| crystal | space group | case | theory | remark | result | experiment |
|---|---|---|---|---|---|---|
| Na2TaNbO6 | P4/mmm | shear strain of +3.38% between the [001] and [100] directions | PET-OMAD-S (machine-learned potential) | - | energy relative to the unstrained cell 3.156 meV/atom; shear stress 2.438 GPa | - |
| ZnSe | - | - | SevenNet-l3i5 (machine-learned potential) | - | shear modulus (Hill average) 20.83 GPa; Young's modulus (Hill average) 55.82 GPa; elastic constant C11 74.13 GPa; elastic constant C12 50.10 GPa; elastic constant C44 30.11 GPa | shear modulus 29.1 GPa, Young's modulus 71 GPa (polycrystal), C11 82.8 GPa, C12 48.81 GPa (cubic, single crystal, 298 K), C44 40.6 GPa (298 K) |
| TaNb4C5 | R-3m | - | PET-OMat-S (machine-learned potential) | - | volume 11.4 Å³/atom | - |
| AlZn | P-6m2 | - | DFT (PBEsol) | doubtful | mean Fermi velocity 14.58 10⁵ m/s | - |
| Cu4SnBi10 | R3m | lattice fixed to that of Cu4SnSb10 | LAK | - | density of states within about 0.4 eV of the Fermi level 0.507 states/eV per atom | - |
| CdHgSSe | P3m1 | -3% equibiaxial strain in (0001) | WC | - | volume 26.0 Å³/atom | - |
| tetragonal K2SnBr6 | - | +2.4% equibiaxial strain in (001) | DFT (PBEsol) | - | calculated smallest direct gap 1.464 eV | - |
| In2O | Pn-3m | - | SevenNet-l3i5 (machine-learned potential) | - | lowest optical phonon at the zone centre (negative if imaginary) -102.0 cm⁻¹ | - |
| NaLiSb2Se4 | Pmm2 | uniaxial strain ε = +2% along [001] | DFT (PBEsol) | - | volume 24.3 Å³/atom | - |
| cubic perovskite KBiO3 | Pm-3m | - | DFT (PBEsol) | - | density 6.544 g/cm³; mean distance to the nearest neighbour 2.285 Å; lattice constant a 4.220 Å; mean distance from the K site to its 12 nearest neighbours 2.984 Å | a = 4.229 Å (cubic perovskite, high-pressure synthesised) |
| PtPdSi | F-43m | lattice fixed to that of PtNiSi | DFT (r2SCAN) | - | lowest optical phonon at the zone centre (negative if imaginary) 223.9 cm⁻¹ | - |
| Sr3LaSi8 | R32 | - | SevenNet-0 (machine-learned potential) | - | volume 23.2 Å³/atom | - |